First-principles data

Calculations on scheelite-type PbWO4 (I41/a) with PBE0@PBE yield a computed band gap Eg of 5.04 eV. In experiments on it, the band gap is 4.7 eV (thermoluminescence and photocurrent). With MS2, we obtain for a thin (111)-oriented layer of gold (roughly 7 Å in thickness, outermost Au sites occupied by Pd) a computed band gap Eg of 0.00 eV.